{"compound": "intermetallic TiCuCoAl", "space_group": "#216", "system": "constrained to the TiIrCoAl lattice", "method": "WC", "net spin moment [μB/atom]": 0.00}
{"compound": "manganese germanide Mn2Ge", "space_group": "#194", "system": "(0001)-plane biaxial strain: +1%, cell clamped out of plane", "method": "r²SCAN", "net spin moment [μB/atom]": 2.18}
{"compound": "L10 MnPd", "space_group": "P4/mmm", "method": "LDA (VWN)", "net spin moment [μB/atom]": 0.00}
{"compound": "V2Se3Te", "space_group": "#187", "method": "DFT-LDA", "net spin moment [μB/atom]": 0.21}
{"compound": "L21 MnRh2Ti", "method": "r²SCAN", "net spin moment [μB/atom]": 1.23}
{"compound": "CeCuOS", "space_group": "P4/nmm", "method": "WC", "net spin moment [μB/atom]": 0.24}
{"compound": "Co4Pt", "space_group": "Immm", "method": "r²SCAN+rVV10", "net spin moment [μB/atom]": 1.60}
{"compound": "cerium copper germanide CeCuGe", "space_group": "#194", "method": "HSE", "net spin moment [μB/atom]": 0.34, "experimental value": "saturation moment per atom 0.4 μB (powder, 4.2 K, magnetization to 35 T extrapolated to zero field)"}
{"compound": "intermetallic CrNi2Pd", "space_group": "#123", "method": "r²SCAN", "net spin moment [μB/atom]": 0.57}
{"compound": "intermetallic Co5Pd", "space_group": "#164", "system": "10 GPa", "method": "GGA-PBEsol", "net spin moment [μB/atom]": 1.41}
{"compound": "Rh3NiGa2", "space_group": "P-3m1", "system": "+0.75% shear strain between [0001] and [11-20]", "method": "rVV10", "net spin moment [μB/atom]": 0.23}
{"compound": "RuNiAg2", "space_group": "Fm-3m", "method": "LDA (VWN)", "net spin moment [μB/atom]": 0.56}
{"compound": "strontium chromium carbide SrCr2C2", "space_group": "#139", "system": "(001) biaxial strain, ε = -0.5%", "method": "HSE", "net spin moment [μB/atom]": 0.97}
{"compound": "calcium cobalt oxide CaCo2O6", "space_group": "#162", "system": "+0.75% uniaxial deformation along [11-20]", "method": "GGA-PBEsol", "net spin moment [μB/atom]": 0.44}
{"compound": "CaVZnF6", "space_group": "P312", "method": "TASK", "net spin moment [μB/atom]": 0.33}
{"compound": "ZrTiCl4F2", "space_group": "#139", "method": "DFT-LDA", "net spin moment [μB/atom]": 0.21}
{"compound": "Gd4P3Sb", "space_group": "#65", "method": "r²SCAN", "net spin moment [μB/atom]": 3.50}
{"compound": "titanium tantalum vanadium nitride TiTa2V3N6", "space_group": "#156", "system": "constrained to the TiTa2Nb3N6 lattice", "method": "GGA-PBEsol", "net spin moment [μB/atom]": 0.05}
{"compound": "intermetallic CoNiCu", "space_group": "#99", "method": "PBEsol+SOC", "net spin moment [μB/atom]": 0.71}
{"compound": "intermetallic CoCuIn2", "space_group": "#44", "method": "r²SCAN", "net spin moment [μB/atom]": 0.32}
{"compound": "intermetallic MgTi2Pt2", "space_group": "#71", "system": "constrained to the MgSc2Pt2 lattice", "method": "HSE", "net spin moment [μB/atom]": 0.47}
{"compound": "intermetallic Fe2CoSn3", "space_group": "#65", "method": "GGA-PBEsol", "net spin moment [μB/atom]": 0.43}
{"compound": "intermetallic HfRh2Fe", "space_group": "#123", "method": "DFT-LDA", "remark": "not the ground state; doubtful: it relaxed to a cell whose proportions differ from the given one's by over 8%", "net spin moment [μB/atom]": 0.50}
{"compound": "indium gallium titanium nitride In2Ga2TiN5", "space_group": "#160", "system": "constrained to the In2Ga2AlN5 lattice", "method": "r²SCAN", "net spin moment [μB/atom]": 0.08}
{"compound": "barium strontium ruthenium oxide Ba2SrRuO6", "space_group": "#87", "system": "(001) biaxial strain, ε = -1%", "method": "HSE", "remark": "not the ground state", "net spin moment [μB/atom]": 0.20}
{"compound": "cobalt niobium vanadium oxide CoNbVO6", "space_group": "#1", "method": "GGA-PBEsol", "net spin moment [μB/atom]": 0.33}
{"compound": "barium vanadium fluoride BaVF6", "space_group": "#166", "method": "PBEsol+U+SOC", "net spin moment [μB/atom]": 0.12}
{"compound": "MnBeZn2O4", "space_group": "I-42m", "system": "-2.4% uniaxial strain along [110]", "method": "AM05", "net spin moment [μB/atom]": 0.62}
{"compound": "francium molybdenum silver bromide Fr2MoAgBr6", "space_group": "#225", "method": "optB88-vdW", "net spin moment [μB/atom]": 0.30}
{"compound": "erbium indium oxide Er3InO", "space_group": "#221", "method": "HISS", "net spin moment [μB/atom]": 1.93}
{"compound": "Cu2AgNi3O6", "space_group": "C2/m", "method": "PBEsol+SOC", "net spin moment [μB/atom]": 0.22}
{"compound": "intermetallic VCo3Al2", "space_group": "#123", "system": "+2.4% uniaxial deformation along [001]", "method": "GGA-PBEsol", "net spin moment [μB/atom]": 0.33}